NaCl-type LaTe
functional: LDA
incompressibility: 67 GPa
measured: bulk modulus = 60.6 GPa

AgHF2 [R-3m], cell parameters taken from NaHF2
functional: GGA-PBEsol
remark: doubtful
static dielectric constant κ: 5.2

Li4Fe3CoO8 [R-3m]
functional: LDA
density of states within about 0.4 eV of the Fermi energy: 0.616 states/eV per atom
spin polarisation near the Fermi level: -71.64 %
maximum site-projected spin moment: 1.029 μ_B

TaNi [P4/nmm], P = 7.5 GPa
functional: GGA-PBE
calculated band gap: 0.00 eV

WMoO6, 2D slab, in-plane εxx = εyy = -2%
functional: rVV10
remark: doubtful
E_vac − E_VBM: 8.82 eV

SnS2, sheet, +2% uniaxial strain along a shortest lattice vector
functional: PBEsol0
E_vac − E_VBM: 7.77 eV

wurtzite MgTe [P63mc], +1.6% biaxial strain in the (11-20) plane
functional: GGA-PBE
elastic strain energy: 2.881 meV per atom
average in-plane normal stress (+ tensile, − compressive): 0.856 GPa

GdLaPt4 [F-43m]
functional: PET-OMat-S (machine-learned potential)
V/N: 19.8 Å^3/atom

SiGe5N8 [Pm], ε_[010] = -1.5%, uniaxial
functional: HSE06@PBE
calculated Eg^dir: 4.058 eV

Ga3Al2Sb5 [I-4m2]
functional: AM05
V/N: 29.3 Å^3/atom

InGaSe2 [P4/mmm], (001) plane strained biaxially by +1.5%
functional: GGA-PBEsol
out-of-plane strain ε⊥ for the (001) orientation: -1.663 %

Cr2Tl [I4/mmm], +3% (001) biaxial strain, out-of-plane dimension fixed
functional: GGA-PBEsol
remark: without LO-TO splitting
highest optical phonon frequency at Γ: 295 1/cm